First-principles data

r2SCAN run on ZnSn(SO4)2 (R-3, rhombohedral) finished: shear modulus = 33.3 GPa, Young's modulus = 86.4 GPa, Poisson ratio = 0.30, density = 4.42 g/cm³, hydrostatic bulk modulus = 68.7 GPa, universal anisotropy index = 0.25
r2SCAN run on MoMnAs2 (Pmn21, orthorhombic) finished: shear modulus = 81.3 GPa, Young's modulus = 199 GPa, Poisson ratio = 0.22, density = 7.75 g/cm³, hydrostatic bulk modulus = 119 GPa, universal anisotropy index = 0.41
r2SCAN+U run on perovskite FeTiO3 (Pnma) finished: shear modulus = 96.4 GPa, Young's modulus = 252 GPa, Poisson ratio = 0.31, density = 4.97 g/cm³, hydrostatic bulk modulus = 216 GPa, universal anisotropy index = 0.32; vs lab value: FeTiO3 (ilmenite, R-3): density = 4.7 g/cm³, bulk modulus = 170 GPa (refined with K' = 8)
r2SCAN run on Mg2HfSnO6 (R3) finished: shear modulus = 99.4 GPa, Young's modulus = 251 GPa, Poisson ratio = 0.26, density = 6.52 g/cm³, hydrostatic bulk modulus = 175 GPa, universal anisotropy index = 0.03
r2SCAN run on KNi2In9 (P6/mmm) finished: shear modulus = 24.7 GPa, Young's modulus = 63.9 GPa, Poisson ratio = 0.29, density = 6.88 g/cm³, hydrostatic bulk modulus = 50.8 GPa, universal anisotropy index = 0.15
r2SCAN+rVV10 run on La6As5F (C2/m, monoclinic) finished: shear modulus = 38.5 GPa, Young's modulus = 96.6 GPa, Poisson ratio = 0.26, density = 6.09 g/cm³, hydrostatic bulk modulus = 66.1 GPa, universal anisotropy index = 0.75
r2SCAN+rVV10 run on Sr3As4 (Fdd2, orthorhombic) finished: shear modulus = 26.2 GPa, Young's modulus = 65.3 GPa, Poisson ratio = 0.25, density = 4.72 g/cm³, hydrostatic bulk modulus = 43.1 GPa, universal anisotropy index = 0.06
r2SCAN run on TaV2W2Si10 (I4/mmm) finished: shear modulus = 177 GPa, Young's modulus = 414 GPa, Poisson ratio = 0.17, density = 7.76 g/cm³, hydrostatic bulk modulus = 205 GPa, universal anisotropy index = 0.51
r2SCAN run on Y3IrAl3Sn2 (P-62m, hexagonal) finished: shear modulus = 62.1 GPa, Young's modulus = 151 GPa, Poisson ratio = 0.21, density = 6.57 g/cm³, hydrostatic bulk modulus = 87.1 GPa, universal anisotropy index = 0.41
r2SCAN run on Y5Pt2O12 (C2/m, monoclinic) finished: shear modulus = 70.2 GPa, Young's modulus = 184 GPa, Poisson ratio = 0.31, density = 6.77 g/cm³, hydrostatic bulk modulus = 161 GPa, universal anisotropy index = 0.29
r2SCAN run on HfRhPdAl (F-43m) finished: shear modulus = 37.5 GPa, Young's modulus = 105 GPa, Poisson ratio = 0.41, density = 10.9 g/cm³, hydrostatic bulk modulus = 186 GPa, universal anisotropy index = 2.3
r2SCAN run on AgAu4Zn2Si (R-3m, rhombohedral) finished: shear modulus = 12.7 GPa, Young's modulus = 36.5 GPa, Poisson ratio = 0.44, density = 13 g/cm³, hydrostatic bulk modulus = 98.6 GPa, universal anisotropy index = 2.0
r2SCAN+rVV10 run on NbS2Br2 (C2/m, monoclinic) finished: shear modulus = 15.6 GPa, Young's modulus = 39.1 GPa, Poisson ratio = 0.26, density = 4.33 g/cm³, hydrostatic bulk modulus = 21.6 GPa, universal anisotropy index = 5.1
r2SCAN run on SrZrO3 (strontium zirconium oxide) (P4/mbm, tetragonal) finished: shear modulus = 97.8 GPa, Young's modulus = 243 GPa, Poisson ratio = 0.24, density = 5.40 g/cm³, hydrostatic bulk modulus = 155 GPa, universal anisotropy index = 0.14; vs lab value: SrZrO3 (Pnma): Poisson's ratio = 0.25, density = 5.48 g/cm³, bulk modulus = 157 GPa (powder, quoted from McKnight et al. and Knight and Bull); SrZrO3 (perovskite, Pnma): Young's modulus = 170 GPa
r2SCAN run on TaMnFeAl (F-43m, cubic) finished: shear modulus = 71.8 GPa, Young's modulus = 186 GPa, Poisson ratio = 0.29, density = 9.24 g/cm³, hydrostatic bulk modulus = 150 GPa, universal anisotropy index = 1.9
r2SCAN run on Hf3Cu2Al7 (R-3m, rhombohedral) finished: shear modulus = 91.7 GPa, Young's modulus = 223 GPa, Poisson ratio = 0.21, density = 7.34 g/cm³, hydrostatic bulk modulus = 130 GPa, universal anisotropy index = 0.01